Computed values

AsI3 in R-3 by DFT (LDA) → hole effective mass m_h* harmonically averaged over directions 0.806 m_e
trigonal Si₄C₃Ge in P3m1, trigonal by DFT (LDA) (remark: doubtful: it includes the strain energy of another functional's geometry) → E_f 0.04 eV atom⁻¹
orthorhombic CrNbP in Pnma, orthorhombic by DFT-PBEsol → magnetic moment 0.47 μB/atom
indium(II) sulfide (InS), 2D sheet, uniaxial ε = -2.4% along the shortest lattice translation by DFT-HSE06 → calculated smallest valence-to-conduction band gap at the same k-point 3.107 eV
rhombohedral GaInNSb in R3m, rhombohedral, under biaxial strain of +2.4% in the (10-10) plane, other dimensions fixed by DFT-PBEsol → mean density of states in a window of roughly ±0.2 eV centred on E_F 0.252 states/eV per atom, mean in-plane normal stress in the tension-positive convention 3.350 GPa
BiSbTe2 in P3m1, -3.6% biaxial strain in the (0001) plane by PBE+D3 → mean in-plane normal stress in the tension-positive convention -2.758 GPa
hexagonal BiHg₂K₂Sb in P-6m2, hexagonal by DFT-PBE → E_f -0.33 eV atom⁻¹
AgGaB4C4 in P2/m by DFT-PBE → D_calc 4.213 g/cm³, mean NN distance 1.688 angstrom, lattice parameter a 4.729 angstrom, cell parameter along the b axis 2.778 angstrom, lattice parameter c 8.215 angstrom, conventional-cell β 100.8 deg
tetragonal Ni₃Pt₂CoSi₆ in P4mm, tetragonal, (001) plane strained biaxially by -1% by DFT-PBEsol → lattice parameter a 3.196 angstrom, lattice parameter c 14.38 angstrom, D_calc 8.970 g/cm³, mean NN distance 2.330 angstrom, minimum first-shell distance around Si 2.242 angstrom, longest Si–neighbour distance in the first coordination sphere 2.792 angstrom
cubic gallium(III) arsenide, (110) plane strained biaxially by -1% by MACE-MPA-0 (machine-learned potential) → strain energy 1.985 meV/atom, mean in-plane normal stress in the tension-positive convention -1.362 GPa
cuprite (dicopper oxide), (110) plane strained biaxially by +2.4% by DFT (LDA) → hole effective mass m_h* harmonically averaged over directions 0.343 m_e [experiment: unstrained Cu2O (cuprite, Pn-3m): hole mass = 0.58 m_e]
cubic NiPd in Pm-3m, cubic by SevenNet-l3i5 (machine-learned potential) → average volume per atom 13.4 A^3/atom
trigonal Al₂PAs in P3m1, trigonal, (0001) plane strained biaxially by +3.6% by HSE06@PBE → calculated smallest valence-to-conduction band gap at the same k-point 1.934 eV
TaWN2 in P3m1, -0.8% biaxial strain in the (0001) plane by r2SCAN+rVV10 → mean density of states in a window of roughly ±0.2 eV centred on E_F 0.581 states/eV per atom
tetragonal Ruddlesden-Popper Hf₂Sr₃O₇, P = 3 GPa by DFT-PBEsol → calculated bandgap 3.62 eV
monoclinic ZnCd₃Te₄ in Cm, monoclinic, (001) plane strained biaxially by -1.5% by DFT (LDA) → effective mass of electrons 0.07 m_e
MoWS₄, 2D sheet by DFT (LDA) → ionization energy 6.06 eV
Rb2CdF2Cl2 in P4/mmm by DFT-r2SCAN (remark: doubtful: it includes the strain energy of another functional's geometry) → E_f -2.33 eV atom⁻¹
monoclinic SrEuO₂ in P2/m, monoclinic by PET-OMat-S (machine-learned potential) → average volume per atom 17.0 A^3/atom
InScO3 in P2/m by SevenNet-0 (machine-learned potential) (remark: without LO-TO splitting) → maximum zone-center phonon frequency (no LO-TO splitting) 580 cm-1
cubic TaScC₂ in Fd-3m, cubic by DFT-PBEsol → compression modulus 248 GPa
Si5C3Ge2 in I-4m2, -1.5% biaxial strain in the (001) plane by DFT-PBEsol → calculated bandgap 0.00 eV
cubic NaNiF₃ in Pm-3m, cubic by DFT-PBEsol (remark: doubtful) → frequency of the lowest Γ-point optical mode (negative values denote imaginary frequencies) 12.81 cm-1
WC-type niobium mononitride, (0001) plane strained biaxially by -0.5% by DFT (LDA) → average volume per atom 10.4 A^3/atom [experiment: unstrained NbN (P-6m2): volume = 10.44 Å³/atom (diffraction)]